First-principles data

[DFT (LDA)] trifluoroiodomethane (Cmc21), +1.5% biaxial strain in (010), no Poisson relaxation: theoretical smallest direct gap = 3.438 eV
[DD-r2SCANH] FeN3O3Br (P63mc), under 2 GPa: theoretical smallest direct gap = 3.621 eV
[evGW0@r2SCAN] ordered BeS0.5Te0.5 (I-42d): theoretical smallest direct gap = 3.527 eV
[r2SCAN+rVV10] SiN2 (Pa-3), uniaxial strain ∥ [001]: +2.4%, transverse dimensions constant: theoretical smallest direct gap = 6.260 eV
[HSE06+D3(BJ)] C4F12O5Sb2 (C2/c), at 1 GPa: theoretical smallest direct gap = 6.304 eV
[PBEsol0] rocksaline MgMoN2: theoretical smallest direct gap = 3.178 eV
[GW (G₀W₀@PBE)] C14H14N4O4 (P-1), under 1 GPa: theoretical smallest direct gap = 4.120 eV
[DD-RSH-CAM] Cs2AgBr7 (I4/mmm): theoretical smallest direct gap = 1.599 eV
[mBJ] C4Si (R3m): theoretical smallest direct gap = 4.110 eV
[r2SCANh] ordered Cd0.75Zn0.25S0.75Se0.25 (Amm2): theoretical smallest direct gap = 1.912 eV, median energy of the optical transitions = 6.716 eV
[hybrid DFT (HSE06)] NaScTe2 (P63/mmc): theoretical smallest direct gap = 2.074 eV
[HSE06+D3(BJ)] CH6N3O4Re (P-1), under 6 GPa: theoretical smallest direct gap = 4.377 eV, median energy of the optical transitions = 9.439 eV
[DD-RSH-CAM] C9H9NO2 (P-1): theoretical smallest direct gap = 5.677 eV
[r2SCAN+rVV10] Sr2SnO4 (P21/c): theoretical smallest direct gap = 2.993 eV; vs lab value: Sr2SnO4 (Cmce): optical gap = 4.6 eV (roughly, at an unstated temperature, by optical absorption)
[hybrid DFT (HSE06)] Pb3CdTe4 (P-43m), lattice parameters set to Pb3ZnTe4 values: theoretical smallest direct gap = 1.208 eV
[HSE06+D3] C6H10Cl4N4Pt (P-1), under 0.5 GPa: theoretical smallest direct gap = 3.997 eV